Simulation summary

crystal & symmetry & experiment & method & volume [Å^3/atom] \\
\hline
Ba2CrS2Br2 & I4/mmm & - & r²SCAN+rVV10 & 28.0 \\
TmTl$_3$ & Pm$\bar{3}$m & volume 25.22 Å³/atom (diffraction) & r²SCAN & 25.9 \\
NaAlTe$_2$ & Pna2$_1$ & - & r²SCAN+rVV10 & 31.6 \\
Hf$_3$S$_4$ & Pm$\bar{3}$m & - & r²SCAN & 19.0 \\
Y$_5$Pt$_3$ & P6$_3$/mcm & - & r²SCAN & 23.9 \\
YCoC & P4$_2$/mmc & - & r²SCAN & 15.3 \\
Li2PbSnS4 & I-42m & - & r²SCAN+rVV10 & 21.9 \\
KNaB2O4 & R3 & - & r²SCAN & 12.6 \\